1. 2H-tungsten(IV) selenide in P63/mmc: MS2 ΔEf -0.6 eV per atom; vs experimental value: formation enthalpy = -185.5 kJ/mol (powder, 298.15 K, fluorine combustion calorimetry)
2. orpiment (diarsenic trisulfide) in P21/c: r2SCANh ΔEf -0.2 eV per atom; vs experimental value: formation enthalpy = -85.8 kJ/mol, or -0.178 eV/atom (α, orpiment, 298.15 K)
3. hexagonal terbium indate in P63cm: GGA-PBE ΔEf -2.5 eV per atom
4. copper(II) aluminate in Fd-3m: B3LYP ΔEf -2.6 eV per atom; vs experimental value: formation enthalpy = -1823 kJ/mol, or -2.6984 eV/atom (298 K)
5. beta-uranyl oxide in P21: HSE06, corrected for spin-orbit coupling ΔEf -3.2 eV per atom; vs experimental value: formation enthalpy = -1220 kJ/mol, or -3.161 eV/atom (β)
6. Tl3AsS4 in Pnma: RPBE (remark: it relaxed far from the starting structure) ΔEf -0.3 eV per atom
7. Li2In2SiSe6 in Cc: HSE ΔEf -0.9 eV per atom
8. CsCl-type ammonium chloride in P-43m: revTPSS ΔEf -0.5 eV per atom; vs experimental value: NH4Cl (sal ammoniac, Pm-3m): formation enthalpy = -75.15 kcal/mol
9. altaite (lead(II) telluride): OFR2 ΔEf -0.5 eV per atom; vs experimental value: formation enthalpy = -73.2 kJ/mol (B1, 298 K)
10. zinc-blende mercuric selenide in F-43m: GGA-PBEsol ΔEf -0.2 eV per atom; vs experimental value: formation enthalpy = -58 kJ/mol (α, 298 K, average of high-temperature measurements, third law vapour pressure)
11. rock-salt ytterbium monoarsenide: HSEsol ΔEf -1.1 eV per atom; vs experimental value: formation enthalpy = -61.8 kcal/mol, or -1.34 eV/atom (NaCl structure)
12. ZrSnS3 in Pnma: BEEF-vdW ΔEf -1.2 eV per atom
13. tetragonal dimanganese boride in I4/mcm: SCAN ΔEf -0.3 eV per atom; vs experimental value: formation enthalpy = -91.6 kJ/mol (tetragonal, 298 K)
14. orthorhombic platinum monogermanide: r2SCAN+D3 ΔEf -0.5 eV per atom; vs experimental value: formation enthalpy = -91 kJ/mol (by direct synthesis calorimetry)
15. AlB2-type yttrium disilicide: LAK ΔEf -0.4 eV per atom
16. Cs2Hg3S4 in Ibam: r2SCANh ΔEf -0.8 eV per atom